Simulation summary

* In₆AlP₅As₂ (R3m), biaxially strained by +3% in the (0001) plane: rVV10 volume per atom 28 Å³/atom
* FeCoB₂ (P2₁/m), uniaxially strained by +1.5% along [001]: PBEsol volume per atom 8 Å³/atom
* Sc3AlN4 (R-3m), +1% uniaxial strain along [11-20]: PET-OMAD-S (machine-learned potential) volume per atom 10 Å³/atom
* Sm₃MnAu₅ (R-3): PBE volume per atom 22 Å³/atom
* LaYAl₂O₆ (R32), biaxially strained by -1% in the (0001) plane: LAK volume per atom 11 Å³/atom
* ordered Sn₀.₅Ge₀.₅O (P4/nmm), biaxially strained by +0.75% in the (001) plane: rVV10 volume per atom 17 Å³/atom
* TaN (P63/mmc): MACE-MPA-0 (machine-learned potential) volume per atom 11 Å³/atom [lab value: volume 9.89 Å³/atom (diffraction)]
* rock salt gallium(III) nitride: PBE volume per atom 10 Å³/atom [lab value: GaN (P63mc): volume 11.52 Å³/atom (diffraction)]
* TaNb₂AsO₁₀ (Pm): PET-OMat-S (machine-learned potential) volume per atom 17 Å³/atom
* NaTl₃Li₄S₄ (P-43m): PET-OMAD-S+D3(BJ) (machine-learned potential) volume per atom 23 Å³/atom
* Ga₂BAs₃ (P3m1), biaxially strained by +1.2% in the (10-10) plane: PET-MAD-S 1.6 (machine-learned potential) volume per atom 20 Å³/atom
* CdSnO3 (C2/m), -1% biaxial strain in the (010) plane: LDA volume per atom 13 Å³/atom